DFT results

1. ZrTiCl8 (P2), 1 + 1 superlattice: PBE+D3(BJ) theoretical density 2.707 g cm⁻³, mean nearest-neighbor separation 2.325 Å, length of lattice vector a 6.052 Å, b-axis length 7.285 Å, unit cell dimension c 6.184 Å, β angle of the conventional unit cell 108.0 °
2. rutile TiO2 (#136): PBEsol average volume per atom 10.4 Å³/atom; vs experiment: volume = 10.39 Å³/atom (diffraction)
3. Nb (Im-3m): PBE+SOC average volume per atom 18.1 Å³/atom; vs experiment: volume = 18.56 Å³/atom (diffraction)
4. cubic SrZrO3 (Pm-3m): PBE theoretical density 5.185 g cm⁻³, mean nearest-neighbor separation 2.259 Å, length of lattice vector a 4.173 Å, mean bond length at the Sr site for 12-fold coordination 2.950 Å; vs experiment: density = 5.48 g/cm³ (cubic, theoretical density), a = 4.154 Å (cubic perovskite, high-temperature phase, stable above 1360 K)
5. HfSnCl8 (P2), 1 + 1 superlattice: PET-OMAD-S+D3(BJ) (machine-learned potential) heat of formation -1.48 eV/atom
6. ZrTiCl2F2 (#187), 1 + 1 superlattice: LDA theoretical density 3.443 g cm⁻³, mean nearest-neighbor separation 2.124 Å, length of lattice vector a 4.149 Å, unit cell dimension c 8.021 Å, mean bond length at the Ti site for 2-fold coordination 1.970 Å, mean bond length at the Zr site for 2-fold coordination 2.041 Å
7. Y3Si2F (#115): PET-MAD-S 1.6 (machine-learned potential) heat of formation -1.24 eV/atom
8. SnGeS2Se2 (#156), 1 + 1 superlattice: HSE06 calculated electronic band gap 0.71 eV
9. WGeSi (#107): PBE average volume per atom 14.6 Å³/atom
10. Pt2STe, sheet, two layers, turned 180°, S over Te: PBE+D3(BJ) (remark: doubtful) vacuum work function 4.55 eV
11. Ta2AsP (#44): PBE near-Fermi-level density of states (DOS, window half-width ≈ 0.4 eV) 0.205 states/eV per atom
12. InGaSSe, 2D form, two layers, turned 180°, Se over Ga: LDA E_vac − E_CBM 4.92 eV
13. ZrCl4 (#13): PBE+D3(BJ) average volume per atom 27.6 Å³/atom; vs experiment: volume = 27.82 Å³/atom (diffraction)
14. HfZrSe2Te2 (#6): LDA near-Fermi-level density of states (DOS, window half-width ≈ 0.4 eV) 0.240 states/eV per atom
15. InGaAl2As3Sb (P1), 1 + 1 superlattice: PET-MAD-S 1.6 (machine-learned potential) average volume per atom 25.7 Å³/atom
16. cubic perovskite SrTiO3: PBEsol theoretical density 5.152 g cm⁻³, mean nearest-neighbor separation 2.109 Å, length of lattice vector a 3.896 Å, mean bond length at the Sr site for 12-fold coordination 2.755 Å; vs experiment: density = 5.116 g/cm³ (cubic, single crystal, 293 K), a = 3.905 Å (cubic perovskite, bulk)